DFT results

According to PBE, neutral Vac(Ta) (site 4 of 4) in VTa2N3 in P3, No. 143 (36-atom cell) has a density of states within about 0.4 eV of the Fermi level of 0.268 states/eV per atom. According to r2SCAN+D3(BJ), neutral S(i) in SnZrS3Se in P3m1, No. 156 (24-atom cell, from the pure elements) has a formation energy of 1.0 eV. At the PBE level, Ag4Mg3Li in Im-3m, No. 229 shows a density of states within about 0.4 eV of the Fermi level of 0.310 states/eV per atom. At the PET-MAD-S 1.6 (machine-learned potential) level, a (11-20)-oriented surface of MoP in P-6m2, No. 187 (8.0 Å film) shows a surface energy of 2.6 J/m2. At the PW91 level, a sheet of Mn2SbPSe6 shows a net magnetic moment of 0.8 μB/atom. According to HSE06, a (10-10)-oriented surface of ThNa2F6 in P-62m, No. 189 (15.6 Å film) has an ionization energy of 9.3 eV. At the r2SCAN level, Cd(Na) in NaOH in Pbcm, No. 57 (1 in 8) (remark: doubtful: it includes the strain energy of another functional's geometry) shows a substitution energy of 3.3 eV. At the PBE level, Fe2AsI in P-6m2, No. 187 shows a density of states within about 0.2 eV of the Fermi level of 1.030 states/eV per atom, a mean Fermi velocity of 2.270 10⁵ m/s, a spin polarisation near the Fermi level of -49.76 % and a largest spin moment on one atom of 2.000 μB. According to PBEsol, a (010)-oriented surface of Ga5AlP6 in Cm, No. 8 (5.8 Å film) (remark: doubtful: it includes the strain energy of another functional's geometry) has a surface energy of 0.9 J/m2. At the r2SCAN level, a (0001)-oriented surface of CO2 in P3_121, No. 152 (6.1 Å film) shows a theoretical smallest direct gap of 5.929 eV. According to r2SCAN, Pt8GeSi3 in C2/m, No. 12 has a density of states within about 0.4 eV of the Fermi level of 0.248 states/eV per atom. At the PBE level, a (010)-oriented surface of NiPtGeSi in Pmc2_1, No. 26 (11.8 Å film) shows a work function of 4.5 eV. At the r2SCAN level, Ti(Zr) in SnZrS4 in P-3m1, No. 164 (1 in 4) (remark: doubtful: it includes the strain energy of another functional's geometry) shows a substitution energy of 1.1 eV. According to PET-OMat-S (machine-learned potential), the (010) surface of TaNbP4 in Cm (8.1 Å film) has a surface energy of 1.7 J/m2. At the PBEsol level, a (110)-oriented surface of L10 FeNi (5.3 Å film) shows a net magnetic moment of 1.7 μB/atom. According to revPBE, ZnSiAs2 in R3m, No. 160 has a density of states within about 0.4 eV of the Fermi level of 0.155 states/eV per atom. At the PBE+D3(BJ) level, a (100)-oriented surface of guanajuatite (Bi2Se3) (5.8 Å film) shows an ionization energy of 5.5 eV. According to PBE, MnV2 in P-3m1, No. 164 has a lattice constant a of 4.054 Å and a lattice constant c of 2.596 Å. At the MACE-MPA-0 (machine-learned potential) level, a (001)-oriented surface of TiHfO4 in C2/m, No. 12 (7.2 Å film) shows a surface energy of 0.8 J/m2. According to r2SCAN+D3(BJ)-ATM, the (100) surface of TiAl2 in Cmmm (7.8 Å film) has a density of states within about 0.2 eV of the Fermi level of 0.659 states/eV per atom. According to PET-OMat-S (machine-learned potential), Se(P) in zincblende GaP in F-43m, No. 216 (1 in 16) has a substitution energy of 0.0 eV. According to revTPSS, Cl(N) in Hf2CN in P4/mmm, No. 123 (1 in 8) has a density of states within about 0.4 eV of the Fermi level of 0.231 states/eV per atom. At the PET-MAD-S 1.6 (machine-learned potential) level, a (11-20)-oriented surface of Zn4CdS3Te2 in R3m, No. 160 (6.2 Å film) shows a surface energy of 0.4 J/m2. According to PET-OMat-S (machine-learned potential), a (10-10)-oriented surface of NiAs-type SnAu (7.5 Å film) has a surface energy of 0.5 J/m2. At the RPBE level, neutral V(Nb) (site 1 of 2) in WNb3Si8 in Immm, No. 71 (36-atom cell, from the pure elements) (remark: doubtful: it includes the strain energy of another functional's geometry) shows a formation energy of 4.3 eV. According to PET-MAD-S 1.6+D3(BJ) (machine-learned potential), a (0001)-oriented surface of β-Si3N4 in P6_3/m, No. 176 (7.3 Å film) has a surface energy of 3.2 J/m2. When Si3N4 (phase not stated) is measured, the mean surface energy is 1.8 J/m² (clean powder surface). According to PBEsol, a neutral Th-on-Al antisite in ThAl4C4 in I4/m (27-atom cell) has a density of states within about 0.4 eV of the Fermi level of 0.124 states/eV per atom. At the PBE level, Pd3Al2 in I4/mmm, No. 139 shows a lattice constant a of 3.081 Å, a lattice constant c of 15.47 Å, a density of 8.441 g/cm³, a mean distance to the nearest neighbour of 2.580 Å and a shortest distance between two atoms of 2.551 Å. At the SevenNet-0 (machine-learned potential) level, Pb4Sr6Ba6SO3 in Fmm2, No. 42 shows a formation energy of -1.3 eV/atom. At the PBEsol level, a (11-20)-oriented surface of GaInNAs in R3m, No. 160 (7.2 Å film) shows an ionization energy of 4.6 eV. At the SevenNet-l3i5 (machine-learned potential) level, PbGeO3 in Cm, No. 8 shows a volume of 16 Å³/atom. In the lab, PbGeO3 (R-3) shows a volume of 17.08 Å³/atom (293 K, diffraction). At the PBE level, Nb3Ta3C2N4 in C2, No. 5 shows a density of states within about 0.4 eV of the Fermi level of 0.242 states/eV per atom and an energy of mixing from TaNbN2 and TaNbC2 in the C2 structure of -53.02 meV/atom.